r2SCAN+rVV10 gives AuTa2F12 (P-1, #2) an atomic volume of 14.2 Å3/atom.

r2SCAN+U gives Rb2K3PuO6 (C2/m) an atomic volume of 19.1 Å3/atom.

r2SCAN meta-GGA predicts that Na3HoSc2Se6 (C2/m, #12) has an atomic volume of 23.7 Å3/atom.

r2SCAN+U gives CdVO3 (Pnma) an atomic volume of 13.4 Å3/atom. Measurements on it find a volume of 13.39 Å³/atom (diffraction).

r2SCAN meta-GGA gives BaSrPdF6 (Aea2) an atomic volume of 16.9 Å3/atom.

r2SCAN meta-GGA predicts that LaPd2Sn3 (Pbcm, #57) has an atomic volume of 22.9 Å3/atom.

r2SCAN+rVV10 gives C4H18Cl4MnN8O4 (P21/c) an atomic volume of 10.2 Å3/atom. Experimentally, it has a volume of 10.54 Å³/atom (293 K, diffraction).

r2SCAN meta-GGA predicts that SrMg2MoN4 (Pmn2_1, #31) has an atomic volume of 14.6 Å3/atom.

r2SCAN+rVV10 predicts that Rb2HgZn2Se4 (C2/m) has an atomic volume of 27.2 Å3/atom.

r2SCAN meta-GGA predicts that AcCdSbO (P4/nmm, #129) has an atomic volume of 24.6 Å3/atom.

r2SCAN meta-GGA predicts that LaRhPdSnSb (P4/nmm, #129) has an atomic volume of 22.1 Å3/atom.

r2SCAN meta-GGA gives Ta8Nb5 (P-1, #2) an atomic volume of 18.0 Å3/atom.

r2SCAN meta-GGA predicts that Ir2CuZn3 (Cmmm, #65) has an atomic volume of 13.2 Å3/atom.

r2SCAN meta-GGA gives TaCo2B2 (I4/mmm, #139) an atomic volume of 9.5 Å3/atom.

r2SCAN meta-GGA gives SrYCuS3 (P2_1/m, #11) an atomic volume of 22.7 Å3/atom.

r2SCAN meta-GGA predicts that Ca2AuGa2 (C2/m, #12) has an atomic volume of 23.2 Å3/atom.

r2SCAN meta-GGA predicts that Au2ZnAl (Cm, #8) has an atomic volume of 16.1 Å3/atom.

r2SCAN+rVV10 gives C12H13CuNO3 (P-1, #2) an atomic volume of 9.4 Å3/atom.

r2SCAN meta-GGA gives Ca2Pt3Si (R-3m, #166) an atomic volume of 17.9 Å3/atom.

r2SCAN+rVV10 gives Rb2LiSrCl5 (Cmc2_1, #36) an atomic volume of 29.1 Å3/atom.

r2SCAN meta-GGA gives HfCr2Ga4 (I4/mmm, #139) an atomic volume of 15.6 Å3/atom.

r2SCAN+rVV10 gives Y7C2NI12 (P-1) an atomic volume of 34.3 Å3/atom. Measurements on it find a volume of 34.07 Å³/atom (diffraction).

r2SCAN+U gives Fr2NiMnF6 (R3m) an atomic volume of 17.3 Å3/atom.

r2SCAN meta-GGA predicts that Ru2Sb2O7 (Fd-3m) has an atomic volume of 11.6 Å3/atom.